- In6S7 [P21/m]: HSE06 calculated minimum direct energy gap 0.81 eV, calculated energy gap including spin-orbit interaction 0.81 eV; vs experimental value: band gap = 0.75 eV (intrinsic dark conductivity), band gap = 0.64 eV (single crystal, electrical conductivity and Hall coefficient against temperature)
- ScNb2N2 [P-3m1]: r2SCAN+D4 net magnetic moment μ 0.00 μB per atom
- Mg2SiO4 [P-3m1], (21-30) surface: r2SCAN E_surf 1.74 J/m2
- CoAl4Ge [I4/mcm], spin-orbit: if heavy: phonons alone in r2SCAN, at 300 K ρ_ph(300 K) from r2SCAN with any SOC correction 32.06 micro-ohm cm, electron MFP at room temperature (r²SCAN, incl. SOC correction if any) 5.2 nm
- Be6TiGe2O12 [P-1], temperature: 300: r2SCAN lattice thermal conductivity κ_L in the c direction at room temperature from the phonon BTE with the r2SCAN functional 19.99 W/(m·K), κ_lat/α_linear (r2SCAN, 300 K) 7.54 MW/m
- Sc4AlB6 [Cmmm], spin-orbit: if heavy: r2SCAN r2SCAN electron-phonon resistivity at room temperature in the lowest-resistivity direction, including any SOC correction 13.95 micro-ohm cm, ρ_max/ρ_min over directions (r2SCAN, SOC-corrected where applicable) 5.27, ρ_ph(77 K) from Ziman's resistivity formula 0.82 micro-ohm cm, phonon-limited TCR at room temperature (r2SCAN, including any SOC correction) 0.523 % per K, Drude relaxation time at room temperature (r2SCAN, with any spin-orbit correction) 17.0 fs, plasma frequency (r2SCAN, with any SOC correction) 3.59 eV
- Cu2SiSe3 [Cc]: r2SCANh static relative permittivity 10.4
- CuSbTeSe [P3m1]: r2SCAN with independent particles and HSE06's gap polarization anisotropy of the absorption onset 0.03 eV, ion-clamped dielectric constant within the independent-particle approximation (IPA) 23.24, theoretical maximum solar cell efficiency for a film 30 nm thick 22.3 %, α at λ = 589 nm 75.70 per μm